Simulation summary

Calculations on BBeW (P4/nmm, #129) with DFT-PBE yield a magnetization M of 0.00 μB/atom.
With DFT-r2SCAN, we obtain for CuPa2O6 (Cmce) a ΔE$_f$ of -3.15 eV per atom.
With r2SCAN+rVV10, we obtain for Ba3Ca3InBi2 (P-62m) a magnetization M of 0.11 μB/atom.
With HSE06+D3, we obtain for Cr$_3$Lu$_2$N$_{10}$Sc$_5$ (C2, #5) a volume per atom of 10.6 Å^3/atom.
With DFT-r2SCAN, we obtain for Fe$_2$IrNiPt (R3m, #160) a magnetization M of 1.70 μB/atom.
Calculations on pyrite-type AuSb$_2$ with DFT-r2SCAN yield a volume per atom of 25.4 Å^3/atom. When it is measured, the volume is 24.60 Å³/atom (diffraction).
Calculations on Hf$_2$MgO$_5$ (Imm2, #44) with DFT-HSE06 yield a volume per atom of 11.7 Å^3/atom.
Calculations on Be$_2$MnP$_2$ (P$\bar{4}$m2, #115) with r2SCAN+rVV10 yield a volume per atom of 15.1 Å^3/atom.
Calculations on Mn$_3$O$_{12}$W$_2$ (P$\bar{3}$, #147) with DFT-PBE yield a volume per atom of 12.4 Å^3/atom.
With r2SCAN+U, we obtain for Mn$_2$O$_6$PbSr (Imma, #74) a ΔE$_f$ of -1.89 eV per atom.
Calculations on Cl$_6$ReV (P31m, #157) with r2SCAN+U+rVV10 yield a magnetization M of 0.00 μB/atom.
With r2SCAN+U, we obtain for Cl$_2$CoF$_4$Rb$_2$ (I4/mmm, #139) (remark: the magnetic order is undecided) a maximum local magnetic moment of 1.05 μ_B, a magnetisation μ$_{0M}$ of 0.00 T and an energy advantage of parallel spin alignment over the best alternative arrangement of 0.0 meV per magnetic atom.
With DFT-r2SCAN, we obtain for Ba$_3$O$_6$W (P2$_1$/c, #14) a volume per atom of 17.0 Å^3/atom.
Calculations on LiRuWO6 (Pbcn) with HSE06+D3 yield a volume per atom of 10.4 Å^3/atom.
With r2SCAN+rVV10, we obtain for Fe$_3$S$_4$ (C2/m, #12) a magnetization M of 0.01 μB/atom. Experiment gives Fe3S4 (Fd-3m) a net moment of 0.534 μB/atom (at 5 K, from the saturation magnetisation, on a powder of microcrystals).
Calculations on MoTc (Pm$\bar{3}$m, #221) with DFT-r2SCAN yield a magnetization M of 0.00 μB/atom.